CdPd3 (I4/mmm) by r²SCAN -> formation energy -0.30 eV/atom
BeScSi (P4/nmm) by r²SCAN -> formation energy -0.52 eV/atom
Ti2ScO4 (I4/mmm) by r²SCAN -> formation energy -3.14 eV/atom
AgZn2 (Fd-3m) by PBEsol, Reuss's bound at 300 K -> Reuss bulk modulus at 300 K by PBEsol 97 GPa
LuYRh2 (Fm-3m) by r²SCAN -> magnetic moment 0.00 μB/atom
Pd3K2S4 (Fddd) by HSE -> calculated least direct gap 2.31 eV
Rb4ZnSbCl3 (P4/nmm) by HSE -> volume 35.6 Å³/atom
vacancy-ordered double perovskite cesium hexabromopalladate(IV) by r²SCAN -> volume 34.7 Å³/atom
RhTi (Pnma) by r²SCAN -> magnetic moment 0.00 μB/atom
LuRbSe2 (R-3m) by r²SCAN -> formation energy -1.96 eV/atom
rock-salt cobalt(II) oxide (Fm-3m) by r²SCAN -> volume 9.5 Å³/atom [experimental value: volume = 9.71 Å³/atom (diffraction)]
Ca3H4Br2 (I4/mmm) by r²SCAN+rVV10 (remark: or more) -> electron mass in the heaviest direction 50 mₑ, hole mass in the heaviest direction 50 mₑ
ZnMnCa2Sb2F2 (Pccm) by r²SCAN -> largest atomic moment 4.00 μB, magnetisation 0.00 T, lead of parallel spins over the best other order -279 meV per magnetic atom
AgScP2S6 (P-31c) by r²SCAN+D4 (remark: without LO-TO splitting) -> highest zone-center phonon 569 cm-1
Ca5P8 (C2/m) by HSE -> calculated band gap 1.88 eV
TiGa2Sr3O8 (Pm) by HSE -> calculated band gap 4.49 eV
ErGa3 (Pm-3m) by PBEsol, Reuss's bound at 300 K -> Reuss bulk modulus at 300 K by PBEsol 73 GPa
UCa3N4 (Cmmm), temperature: 300 by r²SCAN+rVV10 -> lattice thermal conductivity in its best direction at 300 K by the Boltzmann equation in r2SCAN 10.24 W/(m K), lattice thermal conductivity in r2SCAN with dispersion forces at 300 K in the worst direction 7.61 W/(m K), ratio of the lattice thermal conductivity in r2SCAN with dispersion forces at 300 K in the best direction to that in the worst 1.3, mean lattice thermal conductivity with one isotope of each element at 300 K by the Boltzmann equation in r2SCAN 9.04 W/(m K), mean width of the phonons, as a share of their frequency, in r2SCAN with dispersion forces at 300 K 2.0 %, share of the lattice thermal conductivity that is tunnelling between modes at 300 K by the Boltzmann equation in r2SCAN 4 %
NaHTe (R3m) by rev-vdW-DF2 -> formation energy -0.36 eV/atom
CrBaSe2 (Cmcm) by r²SCAN -> largest atomic moment 3.32 μB, magnetisation 0.00 T, lead of parallel spins over the best other order -191.8 meV per magnetic atom
ReNCl4 (I4) by HSE -> calculated band gap 1.84 eV
TaSeS (P3m1) by r²SCAN, for the best-conducting or the mean polarisation -> energy of the lowest plasmon for the best-conducting or the mean polarisation 21.58 eV
Sc3SnB (Pm-3m) by r²SCAN -> spin polarisation of the current, negative for the minority spin 0.0 %, lowest plasma frequency of any direction 1.48 eV, highest plasma frequency of any direction 1.48 eV, resistivity times mean free path 62.7 10⁻¹⁶ Ω m², resistivity times mean free path, along the best axis 62.7 10⁻¹⁶ Ω m², resistivity times mean free path, along the worst axis 62.7 10⁻¹⁶ Ω m²
(NO2)H3F4 (R3) by r²SCAN+D4 -> formation energy -1.18 eV/atom